DFT results

Task: estimate the r²SCAN result for neutral antisite selenium on the silver sublattice (Se_Ag) in RaAg2SnSe4 (radium silver tin selenide) in No. 23 (32-atom supercell, elemental reference states).
Answer: defect formation energy 1.1 eV

Task: estimate the MACE-MPA-0 (machine-learned potential) result for GaAl3AsSb3 in P3m1.
Answer: formation enthalpy -0.2 eV/atom

Task: estimate the r²SCAN+D3(BJ) result for Cd substituting for Bi in skippenite (Bi2Se2Te) in R-3m (1 in 14).
Answer: theoretical largest gap near E_F 1.149 eV and theoretical occupied-unoccupied gap 0.000 eV
When undoped Bi2Se2Te (alloy, R-3m) is measured, the band gap is 0.25 eV (ARPES at 10-80 K).

Q: What does r²SCAN0 give for a neutral arsenic vacancy (V_As) (next to 1 B) in Al3B2As5 in No. 8 (simulation box of 30 atoms) (remark: doubtful: the run may have ended in a false, metastable or unconverged electronic or spin state)?
A: The theoretical largest gap near E_F is 0.290 eV, the theoretical occupied-unoccupied gap is 0.000 eV and the highest spin magnetic moment among all atomic sites is 0.185 Bohr magnetons.